Simulation summary

1. rhombohedral Ni₃PdSb₃ (R3̄m): r²SCAN+rVV10 atomic volume 16.9 Å³ per atom
2. monoclinic Au₂Sn₂O₃ (Pm): r²SCAN+rVV10 atomic volume 14.5 Å³ per atom
3. hexagonal BVO (P6₂22): DFT (r2SCAN) atomic volume 16.9 Å³ per atom; vs expt.: BiVO4 (Pbcn): volume 13.51 Å³/atom (diffraction)
4. triclinic Sr₂MoOS₃ (P1̄): DFT (r2SCAN) atomic volume 22.4 Å³ per atom